Computed values

crystal & space group & system & functional & remark & result & expt. \\
\hline
ScRuCuSn & F$\bar{4}$3m, no. 216 & on the lattice of ScCoCuSn & r²SCAN & - & mean nearest-neighbour distance 2.711 angstrom; average distance from the Ru site to its 8 nearest neighbors 2.711 angstrom & - \\
Ga2Al2As3Sb & P3m1 & - & HISS & - & volume 24 Å^3/atom & - \\
CaPbCu4O6 & Pmm2 & - & GAM & - & calculated E$_{gap}$ 0.0 eV & - \\
Pb$_4$SSe$_2$Te & P4/mmm, no. 123 & - & SG4 & - & volume 29 Å^3/atom & - \\
Bi$_3$Se$_4$ & R$\bar{3}$m, no. 166 & +2% uniaxial strain along [0001] & r2SCAN+D3(BJ) & - & DOS near E$_F$ (about ±0.2 eV) 0.380 states/eV per atom; strain energy per atom 0.663 meV atom⁻¹; uniaxial stress (+ tensile, − compressive) 0.411 GPa & - \\
Pb6CdSTe6 & R3m & -1% biaxial strain in the (0001) plane & GGA-PBEsol & - & calculated minimum direct band gap 0.557 eV & - \\
Cu8Ga & I4/mmm & +2% uniaxial strain along [001], other dimensions held & r²SCAN & - & mean nearest-neighbour distance 2.526 angstrom; min. Cu–1NN distance 2.513 angstrom; d$_{max}$ from Cu to its first coordination shell 2.598 angstrom & - \\
Pd$_2$As & Cmc2$_1$, no. 36 & - & GGA-PBEsol & - & volume 15 Å^3/atom & volume 14.98 Å³/atom (diffraction) \\
Sc$_3$CoMn$_2$ & P4/mmm, no. 123 & - & GGA-PBEsol & - & volume 16 Å^3/atom & - \\
V$_3$CAs & Cmcm, no. 63 & - & r2SCAN+SOC & - & DOS near E$_F$ (about ±0.2 eV) 0.738 states/eV per atom & - \\
La$_2$NiTiO$_6$ & R$\bar{3}$, no. 148 & - & PBEsol+DMFT & not the ground state & largest long-lived d-shell local moment in the paramagnetic state 1.842 μ_B; instantaneous d-shell moment (maximum over sites) 1.892 μ_B & - \\
Ru2CoCu5 & P3m1 & - & PET-OMat-S (machine-learned potential) & - & heat of formation 0.2 eV/atom & - \\
Fe$_2$As$_2$N$_3$Br$_3$ & P1, no. 1 & on the lattice of Fe2P2N3Br3 & LDA & - & net magnetization 0.0 Bohr magnetons per atom & - \\
Mn$_4$SnSb$_3$ & P$\bar{6}$m2, no. 187 & spins parallel & GGA-PBEsol & - & net magnetization 1.4 Bohr magnetons per atom & - \\
Co$_2$Au$_2$CuSb & P$\bar{6}$m2, no. 187 & - & GGA-PBEsol & - & heat of formation 0.2 eV/atom & - \\
ordered SnS$_{1.5}$Se$_{0.5}$ & P$\bar{1}$, no. 2 & -2.4% biaxial strain in the (001) plane & PET-MAD-S 1.6+D3(BJ) (machine-learned potential) & - & volume 23 Å^3/atom & - \\